DFT results

## A15 Cr3Si, 16 GPa
optB88-vdW results
atomic volume: 10.8 Å³ per atom
experimental value: Cr3Si (Pm-3n) at ambient pressure: volume 11.81 Å³/atom (diffraction)

## Al8Te3Se2S3 (P4mm), on the lattice of In8Te3Se2S3
GGA-PBE results
remark: doubtful
electronic DOS in a window of about ±0.4 eV centered on the Fermi energy: 0.309 states/eV per atom

## NiSi2 (I4/mmm)
GGA-PBEsol results
volumetric mass density: 5.107 g/cm3
avg. NN distance rNN: 2.313 Å
lattice parameter a: 3.275 Å
c-axis length: 6.963 Å
minimum distance from Ni to any other atom: 2.313 Å
experimental value: NiSi2 (Fm-3m): density 4.83 g/cm³

## Ga4SbAs3 (P-43m)
GGA-PBE results
avg. NN distance rNN: 2.536 Å
lattice parameter a: 5.885 Å
⟨d⟩ from the Ga site to its 4 NNs: 2.549 Å

## PbMoO3 (Pm-3m), 20 GPa
PBE+SOC results
atomic volume: 11.9 Å³ per atom

## TiBrCl (Fddd)
DFT-LDA results
total magnetic moment per atom: 0.67 μB per atom

## γ-Li3PO4, -3% (001) biaxial strain
HSE06@PBE results
theoretical minimum direct band gap: 7.961 eV
experimental value: unstrained Li3PO4 (γ, Pnma): band gap 8.0 eV (single crystal)

## CdBi2SnS6, freestanding sheet
optB88-vdW results
remark: doubtful
ionization potential: 6.67 eV

## breithauptite (NiSb), +1% (0001) biaxial strain
r²SCAN results
electronic DOS in a window of about ±0.2 eV centered on the Fermi energy: 0.491 states/eV per atom
Fermi velocity averaged over the Fermi surface: 6.231 10⁵ m/s
E_strain: 2.506 meV/atom
average in-plane normal stress (+ tensile, − compressive): 2.151 GPa

## ScLa2AlO6 (R3)
GGA-PBEsol results
effective mass of electrons: 0.93 m_0

## α-quartz-type FePO4
PET-OMat-S (machine-learned potential) results
remark: not the ground state
atomic volume: 15.0 Å³ per atom
experimental value: volume 13.94 Å³/atom (diffraction)

## wolframite-type NiWO4, ferromagnetic order
r²SCAN results
formation energy: -2.00 eV per atom
experimental value: NiWO4 (P2/c): formation enthalpy -1128 kJ/mol (298 K)

## Ru4HfNbSi4 (P4/mmm)
r²SCAN results
theoretical band gap: 0.00 eV

## TiMo (Cmmm)
PET-MAD-S 1.6 (machine-learned potential) results
atomic volume: 16.0 Å³ per atom

## AuBiCl4 (Cmmm), 6 GPa
HSE06@PBE results
theoretical band gap: 1.93 eV

## Rb6ClBr5 (C2/m)
r²SCAN results
formation energy: -2.08 eV per atom

## YSc2InN4 (Pmm2), +2% biaxial strain in (001), no Poisson relaxation
r²SCAN results
effective mass of electrons: 0.32 m_0

## SiPI (Ima2)
PBE+D3(BJ) results
formation energy: 0.02 eV per atom

## SnO2 (P3221)
GGA-PBE results
ε(0): 7.6
experimental value: SnO2 (P42/mnm): static permittivity 9 (ceramic)

## Hf2Ti3N5 (I4/mmm)
GGA-PBE results
formation energy: -1.72 eV per atom

## AgSn3 (Cmmm)
GGA-PBEsol results
atomic volume: 23.9 Å³ per atom

## cubic Na3Bi
PBEsol+SOC results
remark: without LO-TO splitting
top zone-centre optical mode: 152 1/cm

## Ag2AuCl3 (P-3m1)
PBE+D3 results
atomic volume: 21.1 Å³ per atom

## Zr2Si4CGe5 (P3m1)
GGA-PBEsol results
electronic DOS in a window of about ±0.4 eV centered on the Fermi energy: 0.597 states/eV per atom

## VCo2Ge (Fm-3m)
PW91 results
electronic DOS in a window of about ±0.2 eV centered on the Fermi energy: 0.880 states/eV per atom
Fermi velocity averaged over the Fermi surface: 1.825 10⁵ m/s
spin polarization P close to the Fermi level: 69.76 %
maximum atom-resolved spin moment: 1.072 Bohr magnetons

## antifluorite K2Se, +3% (001) biaxial strain
GGA-PBEsol results
atomic volume: 38.3 Å³ per atom
experimental value: unstrained K2Se (Fm-3m): volume 37.69 Å³/atom (diffraction)

## Ba2SrZr3O9 (P-3m1)
WC results
remark: doubtful: it includes the strain energy of another functional's geometry
formation energy: -3.51 eV per atom

## cubic BaZrO3, Amm2 starting geometry
SevenNet-0 (machine-learned potential) results
formation energy: -3.27 eV per atom
experimental value: formation enthalpy -1780 kJ/mol, or -3.68 eV/atom (cubic perovskite, powder, 298.15 K, emf third-law analysis combined with binary oxide data)

## HfTiVN3 (P-3m1), P-3m1 ordering, 0% unlike pairs
WC results
remark: doubtful: it includes the strain energy of another functional's geometry
energy relative to the P3m1 ordering: 3.161 meV/atom

## Zn5S4Se (I-4m2), -2.4% (001) biaxial strain
r²SCAN results
hole effective mass mh* harmonically averaged over directions: 0.402 m_0
E_strain: 7.311 meV/atom
average in-plane normal stress (+ tensile, − compressive): -2.326 GPa

## W3MoS8 (P-6m2)
CHGNet 0.3.0+D3(BJ) (machine-learned potential) results
atomic volume: 17.7 Å³ per atom

## Mg2GeO4 (P-3m1), -0.5% (0001) biaxial strain
GGA-PBE results
lattice parameter a: 6.035 Å
c-axis length: 5.002 Å
volumetric mass density: 3.899 g/cm3
avg. NN distance rNN: 1.869 Å
min. Mg–1NN distance: 2.039 Å
distance from magnesium to the furthest atom in its first coordination sphere: 2.221 Å
experimental value: unstrained Mg2GeO4 (orthorhombic, Pnma): density 4.02 g/cm³